At the WC level, calcite LuBO3 (R-3c) shows an average volume per atom of 11.2 A^3/atom. Experiment gives it a volume of 11.31 Å³/atom (diffraction).